Calculated properties

Crystal, Space group, Case, Functional, Remark, Magnetic moment [μB per atom], observed
RuPbO4, Cmmm, pressure: 4 GPa, GGA-PBE, -, 0.0, -
Co6Ru, Cmcm, -, vdW-DF-cx, -, 1.2, -
VTiO4, Cmmm, at the lattice parameters of WVO4, GGA-PBE, -, 0.2, -
FeRu, Cmmm, -, GGA-PBE, -, 1.7, -
PdFe, Pm-3m, -, SCAN, not the ground state, 1.8, "Fe0.5Pd0.5 (alloy, Fm-3m): saturation moment per atom = 1.586 μB"
Ru3SrBa2O9, P4/mmm, -, GGA-PBEsol, -, 0.3, -
LiFe2P2O8, Cm, -, r²SCAN, -, 0.0, -
InCuNiCo, F-43m, -, GGA-PBEsol, -, 0.3, -
TlMoCs2F6, Fm-3m, -, HSE, -, 0.3, -
Ni5Lu, P6/mmm, under biaxial strain of -1.2% in the (11-20) plane, WC, -, 0.2, -
NiCrTe2, P-3m1, +3% uniaxial strain parallel to [11-20], GGA-PBE, -, 0.7, -
V2NiMg2O8, Cmce, -, PBE+U, -, 0.2, -